## C15 LaNi2
DFT (PBEsol) results
V/N: 16 Å³/atom
expt.: volume = 15.86 Å³/atom (diffraction)

## GeSb2Te4 (No. 119)
DFT (PBEsol) results
V/N: 31 Å³/atom

## Ge2ZrTiO6 (No. 160)
DFT (PBEsol) results
V/N: 13 Å³/atom

## TaMoN2 (No. 156), +0.5% uniaxial deformation along [0001]
PET-OMAD-S (machine-learned potential) results
V/N: 10 Å³/atom

## rocksalt MgS
DFT (PBE) results
V/N: 18 Å³/atom
expt.: volume = 17.61 Å³/atom (diffraction)

## Zr2SiGe (Pmn21)
PBE+rVV10L results
V/N: 18 Å³/atom

## NiGe (No. 194)
DFT (PBE) results
V/N: 14 Å³/atom
expt.: NiGe (Pnma): volume = 13.40 Å³/atom (diffraction)

## β-quartz SiO2, under biaxial strain of +0.5% in the (0001) plane
non-SCC DFTB (tight binding) results
V/N: 13 Å³/atom
expt.: unstrained SiO2 (P6222): volume = 13.23 Å³/atom (diffraction)